Calculated properties

According to the Hubbard-I limit (on PBEsol, with multiplets scaled to measurement), EuCuScTe₃ (#63) has a valence of the f ion in the Hubbard-I limit of 2.

At the r²SCAN+rVV10 level, Li₂MnN₂H₂ (#46) shows a ΔE_f of -0.55 eV/atom.

According to r2SCAN meta-GGA, ScNbBe2Si2 (P-6m2) (no spin) has a ΔE_f of -0.55 eV/atom.

At the r2SCAN meta-GGA level, YbPdAs (#194) shows a bulk elastic modulus of 90 GPa.

According to r2SCAN meta-GGA, BiSCl (#62) has a ΔE_f of -0.78 eV/atom. In experiments on it, the formation enthalpy is -207.5 kJ/mol (powder, 298 K, decomposition pressure measurements).

According to PBE+U, Rb₂Mn₂O₃(SeO₃)₂ (#160) has a density of 4.13 g cm⁻³.

At the r2SCAN meta-GGA level, VPO₄·H₂O (#15) shows a maximum local moment m_max of 1.51 μB, a magnetic polarization J of 0.27 T and an energy change from FM to the most stable non-FM ordering of 1.3 meV per magnetic atom.

According to r2SCAN meta-GGA, ZnAl₂SiP₄ (#82) has a theoretical electronic band gap of 1.63 eV.

At the r2SCAN meta-GGA level, Co₂IrPd₂ (#71) shows a maximum local moment m_max of 2.22 μB, a magnetic polarization J of 0.96 T, a magnitude of the spin polarization at the Fermi level of 58 % and an energy change from FM to the most stable non-FM ordering of 18.3 meV per magnetic atom.

At the r2SCAN meta-GGA level, Mg₂SeI₂ (#72) shows a density of 3.90 g cm⁻³, an energy above the lowest-energy combination of other phases of 109 meV/atom and a cohesive energy per atom of 2.91 eV/atom.

According to r²SCAN+rVV10, TlAgCdSe₂ (#119) has a total magnetic moment per atom of 0.00 μ_B/atom.

According to r2SCAN meta-GGA, Rh₃IrAl₄ (#229) has a density of 9.53 g cm⁻³, an energy above the lowest-energy combination of other phases of 0 meV/atom, a cohesive energy per atom of 5.86 eV/atom and a DOS at the Fermi level of 0.31 per eV per atom.